WC run on Ge4SSe2Te (Pmm2) finished: mean atomic volume = 23.3 Å³ per atom
MACE-MPA-0 (machine-learned potential) run on Sn3Na (Pm-3m) finished: mean atomic volume = 26.6 Å³ per atom
DFT (r2SCAN) run on MnFePt6 (P4/mmm), +1% uniaxial strain along [110] finished: mean atomic volume = 14.9 Å³ per atom
DFT-PBEsol run on TiHfSi4 (F222) finished: mean atomic volume = 14.9 Å³ per atom
PET-OMat-S (machine-learned potential) run on SrMnSbF (P4/nmm) (remark: doubtful: it relaxed to a cell whose proportions differ from the given one's by over 8%) finished: mean atomic volume = 23.9 Å³ per atom
DFT-PBE run on TiZrN2 (P4/mmm) finished: mean atomic volume = 11.1 Å³ per atom
MACE-MPA-0 (machine-learned potential) run on SnNa2O3 (Cmcm) finished: mean atomic volume = 15.4 Å³ per atom
DFT-PBE run on CdLa2S4 (I-42d) finished: mean atomic volume = 23.9 Å³ per atom
PET-MAD-S 1.6 (machine-learned potential) run on γ-CuTi (P4/nmm), under an applied pressure of 4 GPa finished: mean atomic volume = 13.7 Å³ per atom [experiment: CuTi (P4/nmm) at ambient pressure: volume 14.22 Å³/atom (diffraction)]
DFT-PBE run on VNbTa2C2 (P3m1) finished: mean atomic volume = 13.3 Å³ per atom
MACE-MPA-0 (machine-learned potential) run on Mg2Ce Laves phase finished: mean atomic volume = 27.3 Å³ per atom
PET-OMat-S (machine-learned potential) run on Sn3In5Ag3Sb (Amm2) (remark: doubtful: it relaxed to a cell whose proportions differ from the given one's by over 8%) finished: mean atomic volume = 27.4 Å³ per atom
MACE-MPA-0 (machine-learned potential) run on Sr2ZrRuO6 (I4/m), -3% biaxial strain in the (001) plane finished: mean atomic volume = 13.0 Å³ per atom
MACE-MPA-0 (machine-learned potential) run on NiRu (R-3m) finished: mean atomic volume = 12.6 Å³ per atom
DFT-PBE run on Fe4Nb9Ge (I4/mcm) finished: mean atomic volume = 16.0 Å³ per atom
DFT-PBEsol run on MnCdPI (Cm), biaxially strained by +2% in the (001) plane finished: mean atomic volume = 24.4 Å³ per atom
CHGNet 0.3.0 (machine-learned potential) run on SnNi4Lu (F-43m) finished: mean atomic volume = 14.2 Å³ per atom [experiment: volume 14.18 Å³/atom (diffraction)]
DFT-PBE run on GaScO3 (P6_3/mmc) finished: mean atomic volume = 11.4 Å³ per atom
SevenNet-0 (machine-learned potential) run on rock-salt YbSe (Fm-3m) finished: mean atomic volume = 25.9 Å³ per atom [experiment: volume 22.67 Å³/atom (diffraction)]
DFT-PBE run on MnP-type PdSi, biaxially strained by +2.4% in the (010) plane finished: mean atomic volume = 15.2 Å³ per atom [experiment: unstrained PdSi (Pnma): volume 14.65 Å³/atom (diffraction)]
DFT (LDA) run on YTaBr7Cl (P1) (remark: doubtful: the cell may not be fully relaxed) finished: mean atomic volume = 27.6 Å³ per atom
MACE-MPA-0 (machine-learned potential) run on sinoite (Si2N2O) finished: mean atomic volume = 12.2 Å³ per atom [experiment: volume 11.76 Å³/atom (diffraction)]
DFT-PBE run on AlIn2Sc2N5 (R3m), biaxially strained by +2.4% in the (0001) plane finished: mean atomic volume = 12.0 Å³ per atom
DFT-PBEsol run on PdCo2 (P-3m1) finished: mean atomic volume = 12.0 Å³ per atom